{"formula": "AuBi4Pd5", "sg": "Pmm2", "case": "non-spin-polarized", "xc": "DFT (r2SCAN)", "volume [Å³/atom]": 21}
{"formula": "Cu5S4Sb", "sg": "Cmc2_1", "xc": "r2SCAN+rVV10", "volume [Å³/atom]": 17}
{"formula": "MgRuSn4", "sg": "I4/mcm", "expt.": "volume 21.21 Å³/atom (diffraction)", "xc": "r2SCAN+rVV10", "volume [Å³/atom]": 21}
{"formula": "As", "sg": "P3m1", "expt.": "As (R-3m): volume 21.33 Å³/atom (78 K, diffraction)", "xc": "r2SCAN+rVV10", "volume [Å³/atom]": 25}
{"formula": "CaCdO2", "sg": "P6_3mc", "xc": "r2SCANh", "volume [Å³/atom]": 13}
{"formula": "CdIrLa2O6", "sg": "P2_1/c", "xc": "DFT-PBE", "volume [Å³/atom]": 14}
{"formula": "CrAsO3", "sg": "P6322", "xc": "r2SCAN+rVV10", "volume [Å³/atom]": 13}
{"formula": "CaNiRh", "sg": "Imma", "xc": "DFT (r2SCAN)", "volume [Å³/atom]": 16}
{"formula": "BrH4OP", "sg": "Cm", "xc": "r2SCAN+D4", "volume [Å³/atom]": 15}
{"formula": "BaFe4O7", "sg": "P6_3/m", "expt.": "volume 13.27 Å³/atom (diffraction)", "xc": "r2SCAN+U", "volume [Å³/atom]": 13}
{"formula": "Mn8Ni5Rh3", "sg": "Pm-3m", "xc": "DFT (r2SCAN)", "volume [Å³/atom]": 13}
{"formula": "LaSc2Al6", "sg": "I41/amd", "xc": "DFT-PBE", "volume [Å³/atom]": 20}
{"formula": "spinel CdS4Y2", "xc": "r2SCAN+rVV10", "volume [Å³/atom]": 25}
{"formula": "Ga2Ge2Mn4Y", "sg": "I4/mmm", "xc": "r2SCAN+rVV10", "volume [Å³/atom]": 16}
{"formula": "Mn4ON2", "sg": "P42/nmc", "xc": "DFT (r2SCAN)", "volume [Å³/atom]": 12}
{"formula": "Na3P11", "sg": "Pbcn", "expt.": "volume 22.77 Å³/atom (diffraction)", "xc": "hybrid DFT (HSE06)", "volume [Å³/atom]": 23}
{"formula": "AgF4Li", "sg": "C2/c", "xc": "DFT (r2SCAN)", "volume [Å³/atom]": 12}
{"formula": "InNaTe2", "sg": "Ibam", "expt.": "InNaTe2 (I4/mcm): volume 31.53 Å³/atom (diffraction)", "xc": "r2SCAN+rVV10", "volume [Å³/atom]": 31}
{"formula": "uranyl dichloride", "sg": "Pnma", "expt.": "volume 20.99 Å³/atom (diffraction)", "xc": "DFT (r2SCAN)", "volume [Å³/atom]": 22}
{"formula": "CoCl2·2H2O", "sg": "Immm", "expt.": "CoH4Cl2O2 (C2/m): volume 12.02 Å³/atom (5 K, diffraction)", "xc": "DFT-PBE", "volume [Å³/atom]": 13}
{"formula": "Ca3CdO4", "sg": "Cmmm", "xc": "DFT (r2SCAN)", "volume [Å³/atom]": 14}
{"formula": "FeS6Ta3", "sg": "P6_322", "xc": "DFT (r2SCAN)", "volume [Å³/atom]": 18}
{"formula": "F2OPt", "sg": "P2_1/m", "xc": "r2SCAN+D4", "volume [Å³/atom]": 13}
{"formula": "CoIrNa2O4", "sg": "Imma", "xc": "DFT (r2SCAN)", "volume [Å³/atom]": 10}